YNi2In3 in P6/mmm was studied in r2SCAN meta-GGA, where its field gradient Vzz (In) equals -11.7 ×10²¹ V/m², its field gradient's asymmetry (In) equals 0.44, its quadrupole coupling size (In) equals 218 MHz and its highest NQR line (In) equals 35.8 MHz.

Within r2SCAN meta-GGA, hexagonal Hf3NiRhAuAl3 in P-6 is found to have a plasma frequency of 3.17 eV, a rms Fermi velocity of 5.46 ×10⁵ m/s, a resistivity times mean free path of 27.5 ×10⁻¹⁶ Ω m², a lowest plasma frequency of 0.75 eV, a highest plasma frequency of 5.38 eV and a resistivity times mean free path along best axis of 9.60 ×10⁻¹⁶ Ω m².

tetragonal HfNbNi2Si4 in P4mm was studied in r2SCAN meta-GGA, where its mean interband ε2 from 800 to 2500 nm equals 39.

Within r2SCAN meta-GGA, orthorhombic MgAg3Zn4 in Immm is found to have a permittivity at 633 nm (ε1) of -19 and a permittivity at 633 nm (ε2) of 15.

Within HSE06 hybrid DFT, La5NiRe3O16 in P-1 is found to have a sizes of the largest moments within atomic spheres (Ni) of 1.71 μB and a sizes of the largest moments within atomic spheres (Re) of 0.86 μB.

Y2O3 in P21/m was studied in r2SCAN meta-GGA, where its elastic constant (C11) equals 257 GPa, its elastic constant (C12) equals 66.3 GPa, its elastic constant (C13) equals 112 GPa, its elastic constant (C22) equals 281 GPa, its elastic constant (C23) equals 88.1 GPa and its elastic constant (C33) equals 294 GPa.

trigonal ZrTa4Nb in P-3m1 was studied in r2SCAN meta-GGA, where its energy of formation equals 0.09 eV per atom.

orthorhombic Nb3WMn4 in Pmmm was studied in r2SCAN meta-GGA, where its energy of formation equals 0.08 eV per atom.

Within r2SCAN meta-GGA, SrLa2Sn9 in P4/mmm is found to have a plasma frequency of 6.08 eV, a rms Fermi velocity of 8.57 ×10⁵ m/s, a resistivity times mean free path of 12.4 ×10⁻¹⁶ Ω m², a lowest plasma frequency of 5.95 eV, a highest plasma frequency of 6.33 eV and a resistivity times mean free path along best axis of 11.5 ×10⁻¹⁶ Ω m².

Within r2SCAN meta-GGA, cubic Ba2LaNbO6 in Fm-3m is found to have a shear modulus of 46.2 GPa, a Young's modulus of 124 GPa, a Poisson ratio of 0.34, a density of 6.08 g/cm³, a hydrostatic bulk modulus of 133 GPa and a universal anisotropy index of 2.2.

Within r2SCAN+rVV10, orthorhombic Cs3Hg2Br7 in Cmmm is found to have an electron density of states mass of 0.27 m_e, an effective density of conduction states at 300 K of 3.6e+18 per cm³, a distance to the next conduction band of 1.69 eV, a hole mass of 0.94 m_e, a hole density of states mass of 3.1 m_e and an effective density of valence states at 300 K of 1.4e+20 per cm³.

Within r2SCAN meta-GGA, YAl7N8 in Cm is found to have a gap slope with pressure of 32.3 meV/GPa, a calculated gap slope with log volume of -6.07 eV and a hydrostatic bulk modulus of 188 GPa.

CaPbInCl5 in C2/c was studied in r2SCAN+rVV10, where its energy above hull equals 99 meV/atom, its cohesive energy equals 3.57 eV/atom, its density equals 3.49 g/cm³ and its formation energy with spin-orbit coupling equals -1.716 eV/atom.

Within r2SCAN meta-GGA, Co3NiGa4 in P4/mmm is found to have an elastic constant (C11) of 249 GPa, an elastic constant (C12) of 149 GPa, an elastic constant (C13) of 146 GPa, an elastic constant (C33) of 239 GPa, an elastic constant (C44) of 114 GPa and an elastic constant (C66) of 114 GPa.

orthorhombic VCrIrPt in Pmmm was studied in r2SCAN meta-GGA, where its interband ε2 (3 eV) equals 28 and its interband ε2 (5 eV) equals 7.8.

Within r2SCAN meta-GGA, NiPtCuZn in F-43m is found to have a shear modulus of 52.8 GPa, a Young's modulus of 145 GPa, a Poisson ratio of 0.38, a density of 12.6 g/cm³, a hydrostatic bulk modulus of 194 GPa and a universal anisotropy index of 4.9.

Within r2SCAN meta-GGA, hexagonal Pd6Sn2Sb in P-62m is found to have a resistivity times mean free path along worst axis of 20.3 ×10⁻¹⁶ Ω m².

orthorhombic CaLu2O4 in Cmcm was studied in r2SCAN meta-GGA, where its electrons per atom (filled shells, Lu 5d) equals 1.3, its band centre from the valence band top (filled shells, Lu 5d) equals -2.63 eV, its electrons per atom (filled shells, Lu 4f) equals 14, its band centre from the valence band top (filled shells, Lu 4f) equals -1.84 eV, its electrons per atom (filled shells, O 2p) equals 5.0 and its band centre from the valence band top (filled shells, O 2p) equals -2.05 eV.

trigonal SrScPuO6 in P-31c was studied in r2SCAN meta-GGA, where its energy of formation equals -3.03 eV per atom.

triclinic C30H28CuN8O6S2 in P-1 was studied in r2SCAN+rVV10, where its elastic constant (C24) equals 1.1 GPa, its elastic constant (C25) equals -0.6 GPa, its elastic constant (C26) equals 1.3 GPa, its elastic constant (C34) equals 0.5 GPa, its elastic constant (C35) equals -1.5 GPa and its elastic constant (C36) equals 2.1 GPa.

Within r2SCAN meta-GGA, Ca2Mg3Al in R-3m is found to have a unscreened plasma energy of free electrons of 4.78 eV, a least unscreened plasma energy over polarisations of 4.46 eV, a lowest plasmon of 10.78 eV, a plasmonic quality −ε1/ε2 at 633 nm of 1.5, a sunlight absorbed by an opaque piece of 25 % and a daylight through a 10 nm film of 41 %.

Within r2SCAN meta-GGA, monoclinic Hf4NiAuP2 in Pm is found to have a mean Bader basin volume (Hf) of 14.3 Å³, a mean Bader basin volume (Ni) of 17.3 Å³, a mean Bader basin volume (Au) of 24.0 Å³ and a mean Bader basin volume (P) of 19.6 Å³.

monoclinic Co3Ni2Ir2 in C2/m was studied in r2SCAN meta-GGA, where its nearest neighbours (Co–Ni) equals 2.44 Å, its nearest neighbours (Co–Co) equals 2.45 Å and its nearest neighbours (Co–Ir) equals 2.54 Å.

tetragonal Ag5PdF8 in I-4 was studied in r2SCAN shifted to the HSE06 gap, where its refractive index at long wavelengths equals 2.52, its electronic permittivity equals 6.34, its birefringence at long wavelengths equals 0.304, its birefringence at 589 nm equals 0.306, its onset of direct absorption at 1 per μm equals 1.20 eV and its calculated onset above band gap equals 0.15 eV.

monoclinic KCaMnCl6 in C2/c was studied in r2SCAN+U+rVV10 shifted to the HSE06 gap, where its refractive index at long wavelengths equals 1.75, its electronic permittivity equals 3.05, its refractive index at 589 nm equals 1.81, its birefringence at long wavelengths equals 0.161, its birefringence at 589 nm equals 0.270 and its onset of direct absorption at 1 per μm equals 1.89 eV.

Within r2SCAN meta-GGA, monoclinic SnV4Se8 in C2/m is found to have a states at the Fermi level of 0.20 per eV per atom.

Within r2SCAN meta-GGA, NaScB14 in Imma is found to have a hole mass (along a) of 0.71 m_e, a hole mass (along c) of 0.72 m_e and a hole mass (along b) of 0.78 m_e.

Within r2SCAN with spin–orbit coupling, monoclinic C5H10Br2O2 in P2_1/c is found to have a valence spin splitting of 0.00 meV, a valence spin splitting coefficient α of 0.00 eV Å, a conduction spin splitting of 0.00 meV and a conduction spin splitting coefficient α of 0.00 eV Å.

When K2SiO3 (phase not stated) is measured, the density is 2.27 g/cm³. Within r2SCAN meta-GGA, orthorhombic potassium metasilicate (K2SiO3) in Cmce is found to have an energy above hull of 0.0 meV/atom, a cohesive energy of 5.02 eV/atom and a density of 2.72 g/cm³.

Experiment gives RbZnF3 (Pm-3m) a refractive index of 1.508 (powder, at 589 nm, grain immersion). Within r2SCAN shifted to the HSE06 gap, cubic perovskite rubidium zinc fluoride in Pm-3m is found to have a refractive index at long wavelengths of 1.52, an electronic permittivity of 2.31, a refractive index at 589 nm of 1.53, a Abbe number of 91, an onset of direct absorption at 1 per μm of 7.69 eV and a calculated onset above band gap of 1.33 eV.

Within r2SCAN meta-GGA, rhombohedral Sc8AsSe4S3 in R-3m is found to have a bulk modulus of 93 GPa.

Ru4AuAl5 in P4/mmm was studied in r2SCAN meta-GGA, where its reflectance (450 nm) equals 42 %, its reflectance (550 nm) equals 41 %, its reflectance (633 nm) equals 38 % and its reflectance (650 nm) equals 39 %.